crystal	symmetry	theory	formation energy [eV/atom]	experiment
NaO₂Sb	C2/c, #15	GGA-PBE	-1.47	-
As₃Cr₂Ni	R3̄c, #167	r²SCAN	-0.32	-
ScNiB2	Pnma	GGA-PBE	-0.61	-
CrNi₆Si	P4/mmm, #123	r²SCAN	-0.17	-
ordered RbMg₀.₅Zn₀.₅Br₃	P4/m, #83	r²SCAN	-1.59	-
Mg16NbAl12	I-43m	r²SCAN	-0.01	-
AgAuCs₂O₂	Imm2, #44	r²SCAN	-0.91	-
BaIBr	Pnma	r2SCAN+rVV10	-2.37	-
AlC₂NaO₆	C2/c, #15	r2SCAN+rVV10	-2.11	-
La3Cr3O8	Pmmm	r²SCAN	-3.00	-
CCaMn	P4₂/nnm, #134	r²SCAN	0.05	-
AsK₂LiS₄	I4̄2m, #121	r2SCAN+rVV10	-1.02	-
LiMg2OsH5	Cmc21	r²SCAN	-0.31	-
As₄CaRh₆	P6̄m2, #187	GGA-PBE	-0.64	-
AgAlS₄Si	I4̄, #82	GGA-PBE	-0.71	-
AgCsH₂	P4/mmm, #123	r²SCAN	-0.10	-
Rb2CuMnBr6	Pbam	r2SCAN+rVV10	-1.31	-
BeOsV₂	Ama2, #40	r²SCAN	-0.31	-
RbB5C	I4/mmm	r²SCAN	-0.10	-
BaCa₂F₆	C2/c, #15	r²SCAN	-4.17	-
ordered Mg₀.₅Cd₀.₅S	Pmc2₁, #26	HSEsol	-1.17	-
LaLuZn₄	F4̄3m, #216	r²SCAN	-0.33	-
Ba₂O₆PoTi	Fm3̄m, #225	HSE	-2.47	-
NbNi₂ScSn₂	I4̄2d, #122	GGA-PBE	-0.54	-
KSrCoF6	Cm	r2SCAN+U	-3.07	-
AuSrTe₃Y	Cmcm, #63	r2SCAN+rVV10	-1.38	-
SrOs2O6	P-31m	r²SCAN	-1.67	-
AsLa₃MnO₃Te	P4/nmm, #129	r²SCAN	-2.81	-
Ca₂Ir₂K₂O₉	C2, #5	r²SCAN	-1.71	-
Si₃Ti₄W	I4/mcm, #140	GGA-PBE	-0.70	-
KNaO₄S	I4̄, #82	r²SCAN	-1.94	-
La₂Zn₁₇	R3̄m, #166	GGA-PBE	-0.27	formation enthalpy = -473 kJ/mol (give or take 0.036, at 298 K, by solution calorimetry in tin)